{"compound": "1T-hafnium disulfide", "system": "platinum on the hafnium site (PtHf), 1 in 9", "measured": "undoped HfS2 (P-3m1): band gap 2.02 eV (300 K, transmittance and thermoreflectance)", "method": "DSH", "calculated largest energy gap near the Fermi level [eV]": 2.132, "calculated HOMO-LUMO energy gap ΔE_HL [eV]": 2.132}
{"compound": "ordered Hf0.8Zr0.2S2", "space_group": "P-3m1, #164", "method": "r2SCAN+D3(BJ)", "calculated largest energy gap near the Fermi level [eV]": 1.208, "calculated HOMO-LUMO energy gap ΔE_HL [eV]": 1.208}
{"compound": "potassium tantalate (KTaO3)", "space_group": "Pm-3m, #221", "system": "sulfur on the oxygen site (SO), 4.17% S", "measured": "undoped KTaO3 (Pm-3m): band gap 3.6 eV (powder, diffuse reflectance absorption spectroscopy)", "method": "hybrid DFT (HSE06)", "calculated largest energy gap near the Fermi level [eV]": 3.077, "calculated HOMO-LUMO energy gap ΔE_HL [eV]": 3.077}
{"compound": "CaF2", "space_group": "Pnma", "measured": "CaF2 (fluorite, Fm-3m): band gap 12.0 eV", "method": "hybrid DFT (HSE06)", "calculated largest energy gap near the Fermi level [eV]": 9.834, "calculated HOMO-LUMO energy gap ΔE_HL [eV]": 9.834}
{"compound": "In2Ga5P4As3", "space_group": "Cm, #8", "system": "zinc on the gallium site (ZnGa) (site 2 of 5), 1 in 10", "method": "r2SCAN+D3(BJ)", "calculated largest energy gap near the Fermi level [eV]": 1.180, "calculated HOMO-LUMO energy gap ΔE_HL [eV]": 0.000}
{"compound": "HgSnSe", "space_group": "P3m1, #156", "method": "hybrid DFT (HSE06)", "calculated largest energy gap near the Fermi level [eV]": 0.350, "calculated HOMO-LUMO energy gap ΔE_HL [eV]": 0.350}
{"compound": "Ti2MnF9", "space_group": "P-3m1, #164", "system": "chlorine on the fluorine site (ClF) (next to 1 Mn and 1 Ti), 1 in 27", "method": "DFT (r2SCAN)", "calculated largest energy gap near the Fermi level [eV]": 1.348, "calculated HOMO-LUMO energy gap ΔE_HL [eV]": 0.109}
{"compound": "Ga3PSb2", "space_group": "R3, #146", "system": "germanium on the gallium site (GeGa) (site 3 of 4), 1 in 24", "method": "hybrid DFT (HSE06)", "calculated largest energy gap near the Fermi level [eV]": 0.254, "calculated HOMO-LUMO energy gap ΔE_HL [eV]": 0.000}
{"compound": "Rb6HgS4", "space_group": "P63mc, #186", "system": "phosphorus on the sulfur site (PS) (8-fold site), 1 in 16", "method": "DFT (r2SCAN)", "calculated largest energy gap near the Fermi level [eV]": 0.749, "calculated HOMO-LUMO energy gap ΔE_HL [eV]": 0.612}
{"compound": "SnGe5S3Te3", "space_group": "P1, #1", "system": "lithium on the germanium site (LiGe) (site 3 of 5), 1 in 10", "method": "DFT (PBEsol)", "calculated largest energy gap near the Fermi level [eV]": 0.237, "calculated HOMO-LUMO energy gap ΔE_HL [eV]": 0.000}
{"compound": "MgVO3", "space_group": "Cmcm, #63", "method": "HISS", "remark": "doubtful", "calculated largest energy gap near the Fermi level [eV]": 5.478}
{"compound": "chalcopyrite copper gallium telluride", "space_group": "I-42d, #122", "measured": "band gap 1.23 eV (chalcopyrite)", "method": "N12", "calculated largest energy gap near the Fermi level [eV]": 0.401, "calculated HOMO-LUMO energy gap ΔE_HL [eV]": 0.401}
{"compound": "orthorhombic barium orthosilicate", "system": "lutetium on the barium site (LuBa) (7-fold site), 1 in 8", "method": "hybrid DFT (HSE06)", "calculated largest energy gap near the Fermi level [eV]": 5.774, "calculated HOMO-LUMO energy gap ΔE_HL [eV]": 0.000}
{"compound": "BaBePH", "space_group": "P3m1, #156", "system": "boron on the beryllium site (BBe), 1 in 9", "method": "DFT (LDA)", "calculated largest energy gap near the Fermi level [eV]": 1.039, "calculated HOMO-LUMO energy gap ΔE_HL [eV]": 0.000}
{"compound": "chalcopyrite ZnSnP2", "space_group": "I-42d", "system": "Mo substituting for Sn, 1 in 10", "measured": "undoped ZnSnP2 (chalcopyrite, I-42d): band gap 1.45 eV", "method": "SCAN0", "remark": "doubtful: a hybrid seldom loses a moment, so this one has probably kept a false state from its start", "calculated largest energy gap near the Fermi level [eV]": 1.810, "calculated HOMO-LUMO energy gap ΔE_HL [eV]": 1.810, "net spin magnetisation per cell [Bohr magnetons]": 0.000, "largest on-site spin moment [Bohr magnetons]": 0.001}
{"compound": "HfTiN2O", "space_group": "I4mm, #107", "method": "SOGGA11", "calculated largest energy gap near the Fermi level [eV]": 1.219, "calculated HOMO-LUMO energy gap ΔE_HL [eV]": 1.219}
{"compound": "Pb3SnTe4", "space_group": "Cmmm, #65", "method": "hybrid DFT (HSE06)", "calculated largest energy gap near the Fermi level [eV]": 0.756, "calculated HOMO-LUMO energy gap ΔE_HL [eV]": 0.756}
{"compound": "Nb4Rh5As5", "space_group": "C2, #5", "method": "GW (G0W0@r2SCAN)", "calculated largest energy gap near the Fermi level [eV]": 1.070, "calculated HOMO-LUMO energy gap ΔE_HL [eV]": 1.070}
{"compound": "Sc3In2GaN6", "space_group": "P-3m1, #164", "system": "neutral interstitial oxygen atom (O_i), 36-atom cell", "method": "DD-RSH-CAM", "calculated largest energy gap near the Fermi level [eV]": 1.679, "calculated HOMO-LUMO energy gap ΔE_HL [eV]": 1.679}
{"compound": "tausonite (strontium titanate)", "system": "neutral titanium on the strontium site (TiSr), 40-atom cell", "measured": "undoped SrTiO3 (perovskite, Pm-3m): band gap 3.3 eV", "method": "hybrid DFT (HSE06)", "remark": "doubtful: the cell's symmetry or starting geometry may have kept it from a lower structure", "calculated largest energy gap near the Fermi level [eV]": 1.684, "calculated HOMO-LUMO energy gap ΔE_HL [eV]": 1.471, "net spin magnetisation per cell [Bohr magnetons]": 2, "largest on-site spin moment [Bohr magnetons]": 1.703}
{"compound": "Ga3Al2P2As3", "space_group": "Cm, #8", "system": "neutral phosphorus vacancy (VP) (site 2 of 2), 30-atom cell", "method": "hybrid DFT (HSE06)", "calculated largest energy gap near the Fermi level [eV]": 0.857, "calculated HOMO-LUMO energy gap ΔE_HL [eV]": 0.000}
{"compound": "AgC4NH3I", "space_group": "P-1, #2", "system": "neutral carbon vacancy (VC) (site 4 of 4), 60-atom cell", "measured": "undoped AgC4NH3I (P-1): optical gap 2.92 eV (powder, diffuse reflectance)", "method": "HSE06+D3(BJ)", "calculated largest energy gap near the Fermi level [eV]": 1.925, "calculated HOMO-LUMO energy gap ΔE_HL [eV]": 1.925}
{"compound": "Cu3Ga3Se2Te4", "space_group": "C2, #5", "system": "nickel on the copper site (NiCu) (site 3 of 3), 16.7% Ni", "method": "DFT (r2SCAN)", "calculated largest energy gap near the Fermi level [eV]": 0.251, "calculated HOMO-LUMO energy gap ΔE_HL [eV]": 0.251}
{"compound": "Ba2HgSbBi", "space_group": "Cmc21", "system": "Se substituting for Sb, 1 in 6", "method": "hybrid DFT (HSE06)", "calculated largest energy gap near the Fermi level [eV]": 0.247, "calculated HOMO-LUMO energy gap ΔE_HL [eV]": 0.000}